| formula | symmetry | case | theory | remark | result | measured |
|---|---|---|---|---|---|---|
| InAg2Mg2 | - | (100) slab, about 8 Å thick (on the ordered crystal's own axes), with Cu for the outermost Ag | DFT-r2SCAN | - | E_vac − EF 3.84 eV | - |
| Al4Fe5W | No. 123 | - | DFT-PBEsol | - | mean atomic volume 11.8 Å³/atom | - |
| rhombohedral graphite (carbon) | No. 166 | Cl_C defect, 1 in 50 | HISS | - | calculated widest band gap in the vicinity of the Fermi level 0.375 eV; calculated energy separation between the highest filled and lowest empty states 0.000 eV; maximum site-projected spin moment 0.049 μB | undoped C (diamond, Fd-3m): band gap 5.5 eV (298 K) |
| Cd6SSe2Te3 | No. 25 | - | GW (G0W0 from r²SCAN) | - | calculated widest band gap in the vicinity of the Fermi level 1.304 eV; calculated energy separation between the highest filled and lowest empty states 1.304 eV | - |
| Al12Ni3CuNb8 | No. 166 | - | DFT-r2SCAN | - | mean atomic volume 14.9 Å³/atom | - |
| Mn5WTi4 | No. 123 | - | MACE-MPA-0 (machine-learned potential) | - | mean atomic volume 13.3 Å³/atom | - |
| Nb6Si3S3Te2Se | No. 157 | - | HSE06+D3(BJ) | - | calculated energy gap 0.00 eV | - |
| Al2Ga4P4SbAs | No. 65 | - | DFT-r2SCAN | doubtful: the cell and its end members may not have kept one structure | E_mix (ref. Ga2AlP2As and Ga2AlP2Sb, both I4/mmm) 9.009 meV/atom | - |
| montroydite (mercuric oxide) | No. 62 | Bi_Hg defect, 6.25% Bi | HSE06+D3(BJ) | - | calculated widest band gap in the vicinity of the Fermi level 1.111 eV; calculated energy separation between the highest filled and lowest empty states 0.000 eV | undoped HgO (Pnma): band gap 1.9 eV (powder) |
| Ti2CSi | No. 194 | - | DFT-PBEsol | - | DOS within ~0.4 eV of EF 0.377 states/eV per atom | - |
| SrScAgSe3 | Cmcm | - | DFT-r2SCAN | - | hole eff. mass (directional harmonic avg.) 0.434 m0; median energy of optical transitions 4.668 eV | - |
| calcium tungstate | No. 88 | Te_Ca defect, 1 in 8 | DFT-PBEsol | - | calculated widest band gap in the vicinity of the Fermi level 2.476 eV; calculated energy separation between the highest filled and lowest empty states 0.639 eV | - |
| Ag9Cu | P4/mmm | (101) surface, 8.5 Å film | BEEF-vdW | doubtful: it includes the strain energy of another functional's geometry | E_surf 0.92 J m-2 | - |
| niobium diselenide | No. 194 | Mn_Nb defect (site 2 of 2), 1 in 12 | MACE-MPA-0 (machine-learned potential) | doubtful: it includes the strain energy of another functional's geometry | substitutional energy 1.50 eV | - |
| Si3Ge2C | Cmc21 | - | vdW-DF3-opt1 | - | E_mix (ref. SiC and SiGe, both P63mc) 145.0 meV/atom | - |
| Pd2MnO6 | No. 162 | nanosheet, 1 layer | DFT-HSE06 | - | hole eff. mass (directional harmonic avg.) 2.619 m0; maximum site-projected spin moment 2.828 μB | - |